DFT results

r²SCAN gives triphylite (LiFePO4) (biaxial ε∥ = -1%, (001) plane) (remark: not the ground state) a magnetic moment per atom of 0.57 μB/atom. Experiment gives unstrained LiFePO4 (orthorhombic olivine, Pnma) a saturation moment per atom of 0.6286 μB (single crystal, in a saturating field, 5 K, pulsed-field magnetization).
PET-OMat-S (machine-learned potential) predicts that PbZnSe2 in R3m has a c11 of 52.25 GPa, a c12 of 24.40 GPa, a c13 of 18.20 GPa, a c33 of 41.66 GPa and a c44 of -8.81 GPa.
PBEsol predicts that CdZnSi in P-6m2 (at a pressure of 8 GPa) has a volume of 16.7 Å^3/atom.
LDA gives Mn3Co2Ni in P-3m1 a volume of 10.9 Å^3/atom.
PBEsol predicts that TaAs2 in C2/m (biaxial ε∥ = +1.6%, (010) plane) has a unit-cell parameter a of 9.494 angstrom, a b of 3.340 angstrom, a c-axis lattice parameter of 7.879 angstrom, a ρ of 10.12 g cm⁻³, an avg. NN distance rNN of 2.621 angstrom and a shortest Ta–neighbor distance in the first coordination shell of 2.668 angstrom. In the lab, TaAs2 (monoclinic OsGe2-type, C2/m) shows a = 9.337, b = 3.385, c = 7.771 Å (C2/m setting, powder XRD, on the paper's own axes). In the lab, unstrained TaAs2 (NbAs2 type, C2/m) shows a density of 10.34 g/cm³ (X-ray density, X-ray diffraction).
HSE06@PBE predicts that InGaO3 in R32 has a theoretical minimum direct energy gap of 3.357 eV. As measured, InGaO3 (β-Ga2O3 type, C2/m) has a band gap of 3.3 eV (approximate).
PBE gives GeSi2C3 in P3m1 a c33 of 489.9 GPa and a c44 of 149.2 GPa.
SevenNet-0+D3(BJ) (machine-learned potential) gives LaLuO3 in P3m1 a volume of 14.4 Å^3/atom.
MACE-MPA-0 (machine-learned potential) predicts that SrZnAsI in Pmm2 (remark: doubtful: it relaxed to a cell whose proportions differ from the given one's by over 8%) has a volume of 39.7 Å^3/atom.
PBEsol gives Cd2HgTe3 in P3m1 a c44 of 11.81 GPa, a Poisson's ratio from the Hill-averaged bulk and shear moduli of 0.352, a polycrystalline longitudinal elastic wave velocity vl of 3.027 km s⁻¹, a polycrystalline shear wave velocity of 1.444 km s⁻¹ and an elastic-constant Debye temperature TD of 148.8 K.
HSEsol predicts that Tl2MgZnH6 in Fm-3m (remark: doubtful: the step to a band edge, which was taken from another method's bands, may not hold here) has a theoretical band gap Eg of 1.47 eV.
PBE predicts that Y2Hf2O7 pyrochlore (uniaxial strain ∥ [110]: -0.5%) has a volume of 13.1 Å^3/atom.
MEAM (force field) gives MnFe3Ni12 in P4/mmm (remark: without LO-TO splitting) a highest-frequency Γ mode without LO–TO splitting of 307 cm⁻¹.
LDA gives Ga2O3 in Ia-3 a theoretical minimum direct energy gap of 2.244 eV. Experiment gives Ga2O3 (β, C2/m) a smallest direct gap of 4.9 eV (ARPES).
PBEsol gives PdNiGeSi in P4mm (biaxial ε∥ = +0.8%, (100) plane) a volume of 13.5 Å^3/atom.
rev-vdW-DF2 predicts that PdN6H12O4 in C2/m (+2.4% biaxial strain in the (001) plane) has a volume of 9.0 Å^3/atom.